{"formula": "Ca2La4Pb2ON", "sg": "I4/mmm, #139", "xc": "r²SCAN", "energy of formation [eV/atom]": -1.37}
{"formula": "K2TlGaSe6", "sg": "Cm, #8", "xc": "LDA", "highest zone-centre vibration of the computed cell [cm⁻¹]": 198.2}
{"formula": "Re2MoS5Te", "sg": "Cm, #8", "xc": "optB86b-vdW", "remark": "doubtful: it includes the strain energy of another functional's geometry", "energy of formation [eV/atom]": -0.53}
{"formula": "HfPt2S5Se", "sg": "P3m1, #156", "xc": "HSE06+D3(BJ)", "calculated smallest direct gap [eV]": 1.708, "hole mass (harmonic mean over directions) [m_e]": 0.691}
{"formula": "MgNbCu4", "sg": "F-43m", "case": "on the lattice of MgZrCu4", "xc": "PBEsol", "phonon-limited resistivity at 300 K [μΩ cm]": 54.2}
{"formula": "ordered Mg0.8Zn0.2Te", "sg": "R3m, #160", "xc": "PBEsol", "remark": "without LO-TO splitting", "top optical phonon [cm-1]": 284}
{"formula": "MgZrN2", "sg": "R-3m, #166", "case": "+2% biaxial strain in (0001), no Poisson relaxation", "xc": "PBEsol", "energy relative to the unstrained cell [meV/atom]": 14.08, "mean in-plane stress, positive in tension [GPa]": 9.835}
{"formula": "LaPdAs", "sg": "P63/mmc", "xc": "PBEsol", "calculated band gap [eV]": 0.00}
{"formula": "Rh2Ni", "sg": "Immm", "xc": "LDA", "density of states within about 0.2 eV of the Fermi level [states/eV per atom]": 1.700, "mean Fermi velocity [10⁵ m/s]": 2.648}
{"formula": "ordered InAs0.5Sb0.5", "sg": "P4/nmm, #129", "xc": "PBEsol", "remark": "without LO-TO splitting", "top optical phonon [cm-1]": 158}
{"formula": "HgInPSe", "sg": "R3m", "xc": "PBEsol", "elastic constant C44 [GPa]": 19.01, "Poisson's ratio (Hill average)": 0.331, "longitudinal speed of sound in a polycrystal [km/s]": 3.672, "transverse speed of sound in a polycrystal [km/s]": 1.846, "elastic Debye temperature [K]": 205.5}
{"formula": "MgSe", "sg": "R3m", "case": "+3% uniaxial strain along [1-100]", "xc": "PET-MAD-S 1.6 (machine-learned potential)", "energy relative to the unstrained cell [meV/atom]": 3.475, "uniaxial stress, positive in tension [GPa]": 1.438}
{"formula": "Y6Pt3Al2Ga", "sg": "C2, #5", "xc": "PBEsol", "longitudinal speed of sound in a polycrystal [km/s]": 3.990, "transverse speed of sound in a polycrystal [km/s]": 1.924, "elastic Debye temperature [K]": 228.3}
{"formula": "SrAgZnAl2", "sg": "Imm2", "xc": "AM05", "volume [Å³/atom]": 21.0}
{"formula": "ScAl2B2N5", "sg": "Imm2, #44", "case": "at the lattice parameters of GaAl2B2N5", "xc": "HSE06", "remark": "without LO-TO splitting", "top optical phonon [cm-1]": 1013}
{"formula": "NaH2N", "sg": "P-42_1m, #113", "case": "-1.5% biaxial strain parallel to (001)", "xc": "DD-RSH-CAM", "calculated smallest direct gap [eV]": 6.159}
{"formula": "3R-MoSe2", "case": "uniaxial strain ε = -1% along [11-20]", "xc": "AK13", "calculated smallest direct gap [eV]": 1.586, "experiment": "unstrained MoSe2 (P63/mmc): smallest direct gap 1.47 eV (single crystal, optical absorption)"}
{"formula": "PdZn7", "sg": "Fm-3m, #225", "xc": "r²SCAN", "volume [Å³/atom]": 13.9}
{"formula": "TiNbNi2Zn2", "sg": "P-3m1, #164", "xc": "HSE06", "volume [Å³/atom]": 13.5}
{"formula": "BaNiPF", "sg": "P4/nmm, #129", "xc": "r²SCAN", "lattice constant a [Å]": 4.066, "lattice constant c [Å]": 9.061, "density [g/cm³]": 5.454, "mean distance to the nearest neighbour [Å]": 2.434, "shortest distance from P to its first shell of neighbours [Å]": 2.259, "longest distance from P to its first shell of neighbours [Å]": 2.259}
{"formula": "CdSiF6", "sg": "Fm-3m, #225", "xc": "HSE06", "Poisson's ratio (Hill average)": 0.350}
{"formula": "Li3H3ICl2Br3", "sg": "Cm, #8", "xc": "rSCAN", "mean electron mass [m_e]": 0.48}
{"formula": "PtGe2", "sg": "Pnnm", "case": "+2% biaxial strain in the (001) plane, other dimensions held", "xc": "r²SCAN", "remark": "without LO-TO splitting", "top optical phonon [cm-1]": 233}
{"formula": "In2Sc3P2N3", "sg": "C2/m", "xc": "r²SCAN", "remark": "doubtful: the cell and its end members may not have kept one structure", "energy of mixing from In2Sc3N5 and In2Sc3P5 in the C2/m structure [meV/atom]": 224.9}
{"formula": "ScPt2Ni", "sg": "P4/mmm, #123", "xc": "optPBE-vdW", "calculated band gap [eV]": 0.00}
{"formula": "InGaPSb", "sg": "R3m, #160", "xc": "r2SCAN+D3(BJ)", "density of states within about 0.2 eV of the Fermi level [states/eV per atom]": 0.102}
{"formula": "Fe9Ge", "sg": "C2/m", "xc": "HISS", "calculated band gap [eV]": 0.00}
{"formula": "KIBr2", "sg": "P6_3/mmc, #194", "xc": "PBEsol", "hole mass (harmonic mean over directions) [m_e]": 1.889, "elastic constant C11 [GPa]": 9.08, "elastic constant C12 [GPa]": 5.74, "elastic constant C13 [GPa]": 8.48, "elastic constant C33 [GPa]": 20.77}
{"formula": "ordered CdS0.4Te0.6", "sg": "I-4m2, #119", "xc": "Stillinger-Weber (force field)", "shear modulus (Hill average) [GPa]": 24.67, "Young's modulus (Hill average) [GPa]": 63.17, "elastic constant C11 [GPa]": 78.77, "elastic constant C12 [GPa]": 26.66, "elastic constant C13 [GPa]": 35.93, "elastic constant C33 [GPa]": 76.98}
{"formula": "RbLi2ScSb2", "sg": "P-3m1, #164", "xc": "rSCAN", "calculated band gap [eV]": 0.65}
{"formula": "TiW2MoSi8", "sg": "Cmmm, #65", "xc": "PET-OMat-S (machine-learned potential)", "energy of formation [eV/atom]": -0.39}
{"formula": "Ga2Al2As3Bi", "sg": "R3m, #160", "xc": "PET-OMAD-S (machine-learned potential)", "bulk modulus [GPa]": 57}